Formula, Symmetry, Case, Theory, Remark, Result, experimental value
ordered Al₁.₅Ga₀.₅O₃, "Pc, No. 7", "+2% strain along the [010] axis, no transverse cell relaxation", HSE06, -, calculated smallest valence-to-conduction band gap at the same k-point 6.197 eV, "Al1.5Ga0.5O3 (alloy, R-3c): band gap 7.88 eV (film, XPS energy-loss onset)"
VW₃N₄, "Amm2, No. 38", in the unit cell of TaW₃N₄, mBEEF, -, electronic density of states near the Fermi level (within about 0.2 eV) 0.534 states/eV per atom, -
TiMnIrSn, "F4̄3m, No. 216", -, r2SCAN+rVV10, -, formation enthalpy -0.43 eV atom⁻¹, -
K3ZnF6, P-1, -, HSE06, without LO-TO splitting, highest optical phonon frequency at Γ 516 cm-1, -
Mg₄RhAg, "P4/mmm, No. 123", pressurized to 1.5 GPa, PBEsol, -, electronic density of states near the Fermi level (within about 0.2 eV) 0.280 states/eV per atom, -
Ti₄IrAg, "P4/mmm, No. 123", pressurized to 8 GPa, r2SCAN, -, ΔV/V_0 -4.801 %, -
In4AsPSb2, Cm, -, PBEsol, -, polycrystalline longitudinal sound velocity 3.864 km/s; v_t (polycrystal) 2.082 km/s; θ_D from elastic constants 221.5 K, -
Li₃Ti₃Ir₃SnSi₂, "Imm2, No. 44", -, r2SCAN, -, largest normal-mode wavenumber at the simulation cell's Brillouin-zone center 487.6 cm-1; LiTiIrSn–LiTiIrSi mixing energy (F4̄3m endmembers as reference) 12.83 meV per atom, -
CsCdTlCl₆, "P312, No. 149", -, r2SCAN+rVV10, doubtful, hole conductivity effective mass (directional harmonic mean) 6.576 mₑ, -
In₅GaAsP₃Sb₂, "P1, No. 1", -, LDA, -, formation enthalpy -0.16 eV atom⁻¹, -
RbAuTe, "P6₃/mmc, No. 194", -, r2SCAN, -, formation enthalpy -0.78 eV atom⁻¹, -
LaCuN, "P4₂/mmc, No. 131", -, MACE-MPA-0 (machine-learned potential), -, lowest zone-center optical phonon frequency (negative if imaginary) 67.12 cm-1, -
Fr₂Ga₂Sb₂O, "C2/m, No. 12", -, PBEsol, doubtful: the gap is so narrow that the bands may be inverted, hole conductivity effective mass (directional harmonic mean) 1.188 mₑ, -
MgBe₅S₂Te₄, "P3m1, No. 156", +3% uniaxial strain parallel to [0001], TPSSh, -, cell volume per atom 21.8 A^3/atom, -
Ti₃S₃Se₂Te, "P3m1, No. 156", -, rVV10, without LO-TO splitting, highest optical phonon frequency at Γ 352 cm-1, -
AgInGa4S4Se4, P-42m, -, PET-OMat-S (machine-learned potential), -, bulk modulus B_0 33 GPa, -